romarchite (tin monoxide) was studied in r²SCAN+rVV10, where its density of states within about 0.4 eV of the Fermi level equals 0.035 states/eV per atom.

The (0001) surface plane of 4H diamond (carbon) (hydrogen-terminated film, 12.4 Å thick) was studied in PW91, where its ionization energy equals 3.45 eV.

Within DFT-PBE, a fcc cobalt(111) slab (thickness t = 6.1 Å) is found to have a density of states within about 0.2 eV of the Fermi level of 1.280 states/eV per atom, a spin polarisation near the Fermi level of -77.33 % and a largest spin moment on one atom of 1.768 μB.

AgCd2CCl in Pm was studied in HSE06@PBE, where its computed widest gap near the Fermi level equals 1.711 eV and its computed gap between filled and empty levels equals 1.711 eV.

Within GFN1-xTB (tight binding), NbSe2 (niobium diselenide) in P63/mmc is found to have a density of states within about 0.4 eV of the Fermi level of 1.054 states/eV per atom.

Within MACE-MPA-0 (machine-learned potential), SrCaMg2O8 in P-1 is found to have a bulk modulus of 108 GPa.

A N atom occupying an O lattice site (next to 2 Ti) in Ba3ZrTi2O9 in Cmm2 (substituted fraction x = 1/18) was studied in optB88-vdW (remark: doubtful: it includes the strain energy of another functional's geometry), where its substitution energy equals 4.87 eV.

Neutral C at an interstitial site in HfWN2 in P-6m2 (36-site supercell) was studied in DFT-PBE, where its largest shift of a host atom equals 0.828 Å.

Within DFT-PBEsol, Nb8CN7 in P-3m1 is found to have a density of states within about 0.4 eV of the Fermi level of 0.273 states/eV per atom.

Hf4ZrSe10 in C2/m was studied in MACE-MPA-0+D3(BJ) (machine-learned potential), where its bulk modulus equals 31 GPa.

When SnS (Pnma) is measured, the optical gap is 1.41 eV (film, 4 layers, 1.8 nm, optical absorbance). Within DFT (LDA), a sheet of alpha-SnS in Pnma (1 layer) (remark: doubtful) is found to have a computed band gap of 1.42 eV.

Within PET-OMAD-S (machine-learned potential), a δ-tungsten mononitride(11-20) slab in P-6m2 (thickness t = 8.6 Å) is found to have a surface energy of 1.88 J/m2.